DFT results

PBE predicts that GaIn₂NAs₂ (space group Imm2) (+0.8% biaxial strain in the (010) plane) has a N(E) within ~0.2 eV of EF of 0.105 states/eV per atom, a strain energy of 0.987 meV atom⁻¹ and an avg. in-plane stress (+ = tension) of 0.935 GPa.
PET-MAD-S 1.6 (machine-learned potential) gives AlCu₂Ni (space group F4̄3m) (at 1.5 GPa) a volume per atom of 11.5 Å^3/atom.
PBE gives TaSiC2 (space group P3m1) an E_f of -0.06 eV per atom.
SCAN predicts that lead zirconate titanate 50/50 (Pb₂ZrTiO₆) (space group I4mm) (-2% biaxial strain in the (001) plane) (remark: doubtful) has a conduction-band effective mass of 0.94 m₀.
HSE06@PBE predicts that a sheet of HfS2 (on the lattice of PtS2) has a VBM depth below vacuum of 6.78 eV.
PBE predicts that K₂BrI (space group P4/mmm) has a lowest zone-center optical phonon frequency (negative if imaginary) of 34.97 cm^-1.
PBE gives Al₃CuCo₂W₂ (space group Pmmm) (at 12 GPa) a unit-cell parameter a of 3.579 Å, a lattice parameter b of 3.924 Å, a unit cell dimension c of 7.241 Å, a crystal density of 10.29 g/cc, a mean distance to the closest neighbouring atom of 2.528 Å and a shortest center-to-vertex distance in the W coordination polyhedron of 2.525 Å.
LDA predicts that PtZrS₄ (space group P2/m) (+6.75% shear strain between [010] and [001]) has a calculated bandgap energy of 0.24 eV.
GFN1-xTB (tight binding) gives AlGa₅N₆ (space group Cm) a shear modulus (VRH average) of 54.06 GPa and a Hill-averaged Young's modulus of 137.0 GPa.
PBE predicts that a sheet of Ti2VS4Se2 (on the lattice of Hf2VS4Se2) has a magnetic moment per atom of 0.12 μB per atom.
LDA predicts that SnCuO₂ (space group P4mm) (at 2 GPa) has a volume per atom of 13.4 Å^3/atom.
r²SCAN predicts that Pd₂CoTi₃Ge₃ (space group Amm2) (+1% uniaxial strain along [001]) has a N(E) within ~0.2 eV of EF of 0.698 states/eV per atom, a strain energy of 0.645 meV atom⁻¹ and a uniaxial stress σ (positive in tension) of 1.508 GPa.
r²SCANh predicts that BST 50/50 (BaSrTi₂O₆) (space group R3m) (+2% biaxial strain in the (0001) plane, other dimensions held) has a calculated smallest direct gap of 3.552 eV. In experiments on BaSrTi2O6 (alloy, Pm-3m), the smallest direct gap is 3.96 eV (film, optical transmittance).
r²SCAN+rVV10 gives PbSi₄Ge₅ (space group I4̄m2) (remark: doubtful: it includes the strain energy of another functional's geometry) an E_f of 0.11 eV per atom.
PET-OMat-S (machine-learned potential) gives BaSrF4 (space group Pmn21) (+3.6% shear strain between [010] and [100]) a strain energy of 1.787 meV atom⁻¹ and a shearing stress (τ) of 0.916 GPa.
r²SCAN gives NaCl-type caesium fluoride (at 2 GPa) a conduction-band effective mass of 0.57 m₀.
PBE predicts that Ni₂Co₂RuFe (space group Pm) has a shortest center-to-vertex distance in the Fe coordination polyhedron of 2.538 Å and a largest Fe–ligand distance in the first coordination shell of 2.574 Å.
PBE+U predicts that Ga₂Eu₅B₈ (space group P4/mbm) has an E_f of -0.28 eV per atom.
PBEsol gives Ti₃ZrSi₂Ge₂ (space group Pm) a N(E) within ~0.2 eV of EF of 0.303 states/eV per atom.
PBEsol predicts that ZnCdF₄ (space group Cmmm) (-1% uniaxial strain along [100]) has a strain energy of 0.582 meV atom⁻¹ and a uniaxial stress σ (positive in tension) of -1.109 GPa.
PBE predicts that Pd₆FeMn (space group Fm3̄m) (remark: doubtful) has a spin polarization near the Fermi level of -25.26 %.
HSE06 predicts that TiSnSr₂O₆ (space group P4/mmm) has a calculated smallest direct gap of 3.799 eV.
PBE predicts that ZrGeSi2O8 (space group C2) (C2 order with 50% unlike pairs) has a calculated bandgap energy of 4.72 eV.
PBE predicts that Ag₂NiPd (space group Pmmm) (spins alternating (001) planes) has a crystal density of 10.24 g/cc and a mean distance to the closest neighbouring atom of 2.744 Å.